Ac₃Hf₂N₆ [I4/mmm]; r²SCAN; volume 17.1 Å³/atom
LiGa₂SbSe₂ [I4̄m2]; r2SCAN+rVV10; volume 24.8 Å³/atom
Li₃Al [I4/mmm]; GGA-PBEsol; density 1.20 g/cm³; states at Fermi level 0.38 per eV per atom
gamma-PdCl2 [P21/c]; rev-vdW-DF2; net magnetic moment 0.00 μB/atom
CoBe3 [P63/mmc]; r²SCAN; density 4.37 g/cm³; energy above competing phases 39 meV/atom; cohesive energy 4.22 eV/atom; states at Fermi level 0.41 per eV per atom
half-Heusler MnCoSb [F-43m]; r2SCAN+rVV10; calculated band gap 0.00 eV
Ca3GaN3 [Imm2]; r²SCAN; volume 16.4 Å³/atom
LiCoNbS₄ [P3m1]; r²SCAN; formation energy -0.99 eV/atom
NaAuI₂ [R3̄m]; r2SCAN, on the structure from HSE06; electronic permittivity in r2SCAN 3.18
KVO2(OH)2 [Fdd2]; r²SCAN; volume 13.4 Å³/atom
A15 Ta₃Sn; isotropic Eliashberg theory in r2SCAN; superconducting temperature by isotropic Eliashberg theory 20.0 K; vs expt.: superconducting temperature = 8.35 K (A15, highly ordered)
K2Ga2Al3F13 [C2/m]; r2SCAN+rVV10; volume 14.2 Å³/atom
CaLaHg₄ [P6/mmm]; anisotropic Eliashberg theory in PBEsol; superconducting temperature by anisotropic Eliashberg theory 0.8 K
Sr₂PdH₄ [Pnma], temperature: 600, bands: hse06, doping: 20; r2SCAN's bands fitted to HSE06's (with spin-orbit coupling); band gap of the bands used, in HSE06 with spin-orbit coupling, negative for an overlap 2.52 eV
Na3SbO3 [I-43m]; r²SCAN; volume 15.1 Å³/atom
ThIn [Pnma]; r²SCAN; volume 30.4 Å³/atom; vs expt.: ThIn (Pbcm): volume = 29.22 Å³/atom (diffraction)
monoclinic barium carbonate [P2₁/m]; r²SCAN; density 4.18 g/cm³; energy above competing phases 15 meV/atom; cohesive energy 6.07 eV/atom; vs expt.: BaCO3 (witherite, Pnma): density = 4.2865 g/cm³
chromium sulfide chloride [I4₁md]; r2SCAN+rVV10; density 3.38 g/cm³; energy above competing phases 20 meV/atom; cohesive energy 3.99 eV/atom
LuPt [Pm-3m]; GGA-PBEsol; formation energy -1.21 eV/atom; vs expt.: LuPt (Pnma): formation enthalpy = -236.8 kJ/mol (298 K, high temperature calorimetry)
LiRhPdGe [F4̄3m]; r²SCAN; phonon-limited resistivity at 300 K 9.1 μΩ cm
ThPtGe [F-43m]; r2SCAN, of the electrons alone; refractive index 4.945; birefringence 0.000
NiP [Pbca]; r2SCAN+rVV10; density 6.01 g/cm³; energy above competing phases 19 meV/atom; cohesive energy 4.71 eV/atom; states at Fermi level 0.28 per eV per atom
Na2Be3Al2F14 [P21]; r2SCAN, of the electrons alone, at long wavelengths; birefringence 0.011; refractive index 1.310
CaYPd [Pnma]; GGA-PBE; volume 27.0 Å³/atom